In4Ga3N7 in R3m by PET-OMat-S (machine-learned potential) (remark: without LO-TO splitting) => highest-frequency Γ mode without LO–TO splitting 643 cm^-1
MgTiO₃ in R3m by PBEsol+U (remark: without LO-TO splitting) => highest-frequency Γ mode without LO–TO splitting 704 cm^-1; vs experimental value: MgTiO3 (R-3): highest zone-centre phonon 714 cm⁻¹ (powder, 293 K, Raman spectroscopy)
Mg₅Hg₃S₄Se₄ in R3m by PET-OMat-S (machine-learned potential) (remark: without LO-TO splitting) => highest-frequency Γ mode without LO–TO splitting 355 cm^-1
W₂MoSi₆ in C222, biaxial ε_∥ = +0.5%, (100) plane by DFT (PBEsol) (remark: without LO-TO splitting) => highest-frequency Γ mode without LO–TO splitting 415 cm^-1
Li₂AuGa in F4̄3m, at 5 gigapascals by DFT (PBE) (remark: without LO-TO splitting) => highest-frequency Γ mode without LO–TO splitting 417 cm^-1
2H-SiC in P6₃mc, under biaxial strain of +1.5% in the (0001) plane, other dimensions fixed by DFT (PBE) (remark: without LO-TO splitting) => highest-frequency Γ mode without LO–TO splitting 812 cm^-1; vs experimental value: unstrained SiC (3-layer polytype, F-43m): highest zone-centre phonon 795 cm⁻¹ (Raman)
BaF₂ in Fm3̄m, at the lattice parameters of SrF₂ by WC (remark: without LO-TO splitting) => highest-frequency Γ mode without LO–TO splitting 339 cm^-1; vs experimental value: unstrained BaF2 (fluorite, Fm-3m): highest zone-centre phonon 240.9 cm⁻¹ (single crystal, 300 K, Raman spectroscopy)
MgZnO2 in P3m1, +3% biaxial strain in the (11-20) plane by MACE-MPA-0 (machine-learned potential) (remark: without LO-TO splitting) => highest-frequency Γ mode without LO–TO splitting 485 cm^-1
NiAs-type MoN in P63/mmc, -1.5% uniaxial strain along [1-100] by DFT (PBE) (remark: without LO-TO splitting) => highest-frequency Γ mode without LO–TO splitting 612 cm^-1
WMoO₆ in Pmm2 by PET-OMat-S (machine-learned potential) (remark: without LO-TO splitting) => highest-frequency Γ mode without LO–TO splitting 916 cm^-1
Ni₂Cu₃Al₂ in R3m by PET-OMat-S (machine-learned potential) (remark: without LO-TO splitting) => highest-frequency Γ mode without LO–TO splitting 343 cm^-1
GeSb2SeTe3 in Imm2 by PET-OMat-S (machine-learned potential) (remark: without LO-TO splitting) => highest-frequency Γ mode without LO–TO splitting 210 cm^-1